Calculated properties

[DFT (PBEsol)] triclinic CuMnO2 in P-1: calculated Eg = 0.63 eV
[PW91] CoCuGe2 in Pmn21, +1% biaxial strain in the (100) plane, other dimensions held: calculated Eg = 0.00 eV
[DFT (PBEsol)] monoclinic PtS4Sn in P2/m, (100) biaxial strain, ε = -1%: calculated Eg = 0.74 eV
[GLLB-SC] trigonal S5Se3W4 in P3m1: calculated Eg = 1.03 eV
[HSE06@PBE] InGa7P5As3 in Cm, +2% uniaxial strain along [010], other dimensions held (remark: doubtful: the k-mesh, or the interpolation on it, may be too coarse): calculated Eg = 1.35 eV
[HSEsol] trigonal AlAuSeTe in P3m1, under an applied pressure of 2 GPa: calculated Eg = 0.00 eV
[HSE06@PBE] PbSiN2 in P3m1: calculated Eg = 1.40 eV
[rSCAN] PtCd2 in Fm-3m, on the lattice of PtGa2: calculated Eg = 0.00 eV
[rSCAN] SrCaCu2Bi4 in P4mm: calculated Eg = 0.00 eV
[hybrid DFT (HSE06)] cubic perovskite O3PbTi, initial space group: Pm-3m: calculated Eg = 2.76 eV
[GW (G₀W₀@PBE)] w-BN in P63mc, (0001)-plane biaxial strain: +1.5%, cell clamped out of plane: calculated Eg = 6.86 eV; vs lab value: unstrained BN (hexagonal, P63/mmc): band gap 5.97 eV (bulk)
[WC] Chevrel-phase BaMo6S8, (0001)-plane biaxial strain: +1.6%, cell clamped out of plane: calculated Eg = 0.00 eV
[HSE06@PBE] alpha-BeO, (0001)-plane biaxial strain: +1%, cell clamped out of plane: calculated Eg = 9.25 eV; vs lab value: unstrained BeO (P63mc): band gap 10.6 eV
[DFT (PBEsol)] CdZnW2O8 in P2, +3% uniaxial strain along [010]: calculated Eg = 2.82 eV
[mBJ] Na2Zn2CSe in P4mm, -1.2% uniaxial strain along [001]: calculated Eg = 1.67 eV
[PBEsol+D3] tetragonal CO4Si in I41md, uniaxial strain ε = -2.4% along [110]: calculated Eg = 4.91 eV
[hybrid DFT (HSE06)] orthorhombic AlBr4Cu in Cmmm: calculated Eg = 1.80 eV; vs lab value: AlBr4Cu (P-42c): optical gap 4.39 eV (powder, diffuse reflectance onset)
[HSE06@PBE] orthorhombic GeO4Sn in Pmn21: calculated Eg = 2.79 eV
[DFT (PBEsol)] monoclinic C5MoW4 in Cm, under an applied pressure of 5 GPa: calculated Eg = 0.00 eV
[hybrid DFT (HSE06)] monoclinic GeSSe in Cc, uniaxial strain ε = -3% along [001]: calculated Eg = 2.87 eV
[HSE06+D3(BJ)-ATM] Ga2PN in P-4m2, at 4 GPa: calculated Eg = 0.35 eV
[DFT (PBE)] Ba2YNbO6 in Fm-3m, +1% biaxial strain in the (111) plane, other dimensions held: calculated Eg = 2.95 eV; vs lab value: unstrained Ba2YNbO6 (Fm-3m): band gap 3.8 eV (powder, diffuse reflectance)
[PW91] Ru6Ir in P-3m1: calculated Eg = 0.00 eV
[PBE0] tetragonal GaInP2 in P-4m2, using the InGaAs2 cell parameters: calculated Eg = 1.94 eV; vs lab value: unstrained Ga0.5In0.5P (alloy, F-43m): band gap 1.9 eV (298 K, direct, random alloy (disordered Ga/In))